First-principles data

Calculations on LaPd4Zn6 (P-6m2) with DFT (r2SCAN) yield a cell volume per atom of 16.8 Å3/atom. With DFT (r2SCAN), we obtain for Mn2Si (Pnma, orthorhombic) a cell volume per atom of 12.4 Å3/atom. Calculations on ScNi3Zn9 (C2/m, monoclinic) with DFT (r2SCAN) yield a cell volume per atom of 13.6 Å3/atom. Calculations on K5WO6 (C2/m, monoclinic) with DFT (r2SCAN) yield a cell volume per atom of 17.0 Å3/atom. Calculations on C14H9Cu2N5S2 (P21) with r²SCAN+rVV10 yield a cell volume per atom of 10.8 Å3/atom. With DFT (r2SCAN), we obtain for Pd7Pt4Ag (P-3m1, trigonal) a cell volume per atom of 15.2 Å3/atom. With DFT (r2SCAN), we obtain for LuIrH3 (Cmcm, orthorhombic) a cell volume per atom of 9.6 Å3/atom. With DFT (r2SCAN), we obtain for Y8AsP4S3 (R-3m, rhombohedral) a cell volume per atom of 22.5 Å3/atom. As measured, BaAg2MnV2O8 (P-3) has a volume of 13.95 Å³/atom (diffraction). With r²SCAN+U, we obtain for BaAg2MnV2O8 (P-3) a cell volume per atom of 13.9 Å3/atom. With DFT (r2SCAN), we obtain for Mg2CoIrAs2 (Ibam, orthorhombic) a cell volume per atom of 16.3 Å3/atom. Calculations on AcUPu2O8 (Pmmm, orthorhombic) with DFT (r2SCAN) yield a cell volume per atom of 13.9 Å3/atom. Calculations on Sr2Pt4InGa3 (P-4m2, tetragonal) with DFT (r2SCAN) yield a cell volume per atom of 20.6 Å3/atom. Calculations on Cu2MgSnSe4 (Pmn21) with DFT (r2SCAN) yield a cell volume per atom of 24.0 Å3/atom. Calculations on Mg3IrAg (Cmcm, orthorhombic) with DFT (r2SCAN) yield a cell volume per atom of 17.1 Å3/atom. With DFT (r2SCAN), we obtain for ZnAuF6 (R-3, rhombohedral) a cell volume per atom of 12.9 Å3/atom. Calculations on CuBeP (P4/nmm) with DFT (r2SCAN) yield a cell volume per atom of 12.5 Å3/atom. Calculations on Co2Ni (I4/mmm, tetragonal) with DFT (r2SCAN) yield a cell volume per atom of 10.7 Å3/atom. With DFT (r2SCAN), we obtain for Ba2Au2In3 (C2/m, monoclinic) a cell volume per atom of 28.9 Å3/atom. With DFT (r2SCAN), we obtain for La5Ir2Zn5 (C2/m, monoclinic) a cell volume per atom of 24.9 Å3/atom. With DFT (r2SCAN), we obtain for VW2Cr (Fm-3m, cubic) a cell volume per atom of 14.0 Å3/atom. With DFT (r2SCAN), we obtain for Y2AlSn (Amm2, orthorhombic) a cell volume per atom of 26.4 Å3/atom. With r²SCAN+U, we obtain for BiMgFe2O6 (R3, rhombohedral) a cell volume per atom of 11.3 Å3/atom. Calculations on SrPt3Ge (I4mm, tetragonal) with DFT (r2SCAN) yield a cell volume per atom of 19.3 Å3/atom. Experiment gives AlH2P3O10·2H2O (P2/c) a volume of 10.31 Å³/atom (296 K, diffraction). With r²SCAN+rVV10, we obtain for AlH2P3O10·2H2O (P2/c, monoclinic) a cell volume per atom of 9.9 Å3/atom. Calculations on Ba2Pt4SnAs3 (P-4m2, tetragonal) with DFT (r2SCAN) yield a cell volume per atom of 21.8 Å3/atom. With DFT (r2SCAN), we obtain for Ti5Sn2 (C2/m) a cell volume per atom of 18.2 Å3/atom. When K2PtBr6 (Fm-3m) is measured, the volume is 30.80 Å³/atom (diffraction). Calculations on vacancy-ordered double perovskite K2PtBr6 with r²SCAN+rVV10 yield a cell volume per atom of 29.7 Å3/atom. With DFT (r2SCAN), we obtain for Na3RhO4 (P2/c) a cell volume per atom of 11.5 Å3/atom. Calculations on Pd12Au6In (R-3, rhombohedral) with DFT (r2SCAN) yield a cell volume per atom of 15.9 Å3/atom. With r²SCAN+U, we obtain for Na2FeReO6 (R-3, rhombohedral) a cell volume per atom of 11.1 Å3/atom. With DFT (r2SCAN), we obtain for Hf4GeAs3 (P-3m1, trigonal) a cell volume per atom of 19.9 Å3/atom. With r²SCAN+rVV10, we obtain for Tl2PbSiO4 (Pmn21) a cell volume per atom of 18.5 Å3/atom.